DFT results

With HSE06, we obtain for Al₂CuHf (P4/mmm) a density of electronic states g(E) within roughly 0.4 eV on either side of the Fermi level of 0.281 states/eV per atom.

With r²SCAN, we obtain for a neutral vacant Fe site in CoFeMnV (F4̄3m) (32-atom simulation cell) (remark: doubtful) an average outward breathing displacement of the defect's nearest neighbours of 0.000 Å and a largest displacement of a host atom of 0.054 Å.

Calculations on a (001) slab of BaGeIr (P2₁3) (thickness t = 10.1 Å) with r²SCAN yield a computed band gap Eg of 0.00 eV.

Calculations on InSb₃Sn₂ (I4/mmm) with PBEsol (remark: doubtful) yield a density of electronic states g(E) within roughly 0.4 eV on either side of the Fermi level of 0.481 states/eV per atom.

With rev-vdW-DF2, we obtain for NiAs-type CoS (P6₃/mmc) a computed band gap Eg of 0.00 eV.

With PBEsol, we obtain for a (101̄0)-cut slab of CrPPd (~11 Å thick, outermost Cr replaced by Mo) a mean nearest-neighbor separation of 2.359 Å, a vertical height h between the lowest and highest atoms of 9.338 Å and a substituent–host nearest-neighbor distance in the film of 2.361 Å.

With LDA, we obtain for a (100) slab of BaGa₂Mg₅ (Immm) (thickness t = 11.2 Å) a WF of 3.49 eV.

Calculations on a (100) slab of GaRh₂V (I4/mmm) (thickness t = 5.9 Å) with PBEsol yield a WF of 4.61 eV.

With PBEsol, we obtain for MgSeTe₃Zn₃ (R3m) a computed largest energy gap near the Fermi level of 1.333 eV and a computed energy gap between occupied and unoccupied states of 1.333 eV.

Calculations on Mg₄NiRh (I422) with PBEsol yield a bulk elastic modulus of 68 GPa.

With r²SCAN, we obtain for BiIrO₄ (P2₁/c) a unit-cell parameter a of 7.516 Å, a b-axis length of 5.477 Å, a c-axis length of 7.425 Å, a density of 10.25 g/cm³, a mean nearest-neighbor separation of 2.003 Å and a ∠(a, c) of the conventional cell of 99.47 deg.

With r²SCAN, we obtain for Ag on the Zn site in Al₂CeZn₂ (I4/mmm) (1 of 10 replaced) (remark: doubtful: it includes the strain energy of another functional's geometry) an energy of substitution of 0.38 eV.

With HSE06, we obtain for Ca₃Hf₂N₆Ta (C2/m) (remark: doubtful: it includes the strain energy of another functional's geometry) a formation energy of -1.52 eV per atom.

Calculations on Mg on the Nb site in A15 Nb₃Te (1 of 24 replaced) with PBEsol yield an energy of substitution of 1.57 eV.

Measurements on Co2Si2Y (I4/mmm) find a = 3.888, c = 9.734 Å (powder, X-ray diffraction). Calculations on Co₂Si₂Y (I4/mmm) with r²SCAN yield a unit-cell parameter a of 3.852 Å and a c-axis length of 9.729 Å.

Calculations on a (001) slab of Br₄CsGa (Pnma) (thickness t = 10.0 Å) with HSE06 yield an electron affinity (EA) of 3.03 eV.

Calculations on a (110) slab of C₅Hf₃Zr₂ (I4/mmm) (thickness t = 4.6 Å) with r²SCAN+SOC yield a computed band gap Eg of 0.00 eV.

Calculations on HfNb₂Se₆ (C2/m) with SG4 yield a density of electronic states g(E) within roughly 0.2 eV on either side of the Fermi level of 0.562 states/eV per atom.

Calculations on Nb on the Hf site in Hf₂InN (P6₃/mmc) (1 of 16 replaced) with HSE06 yield a density of electronic states g(E) within roughly 0.4 eV on either side of the Fermi level of 0.287 states/eV per atom.

Calculations on a neutral In vacancy (site 1 of 2) in NaIn2BiI6 (R3) (30-atom cell) with DSH (remark: doubtful) yield a computed largest energy gap near the Fermi level of 1.495 eV.

Calculations on AlCu₄Y₅ (P4/mmm) with MACE-MPA-0 (machine-learned potential) yield a V/N of 21.8 A^3/atom.

With HSEsol, we obtain for CaGa₂Pt₂ (I4/mmm) a density of electronic states g(E) within roughly 0.2 eV on either side of the Fermi level of 0.359 states/eV per atom.

With r²SCAN+rVV10, we obtain for CoNi₄RuTa₂ (Cmmm) a V/N of 12.3 A^3/atom.

Calculations on a (010) slab of Al₂HfIr (Cmcm) (thickness t = 19.1 Å) with r²SCAN yield a mean nearest-neighbor separation of 2.551 Å, a geometric slab thickness excluding atomic radii of 17.03 Å and a shortest interatomic contact of 2.480 Å.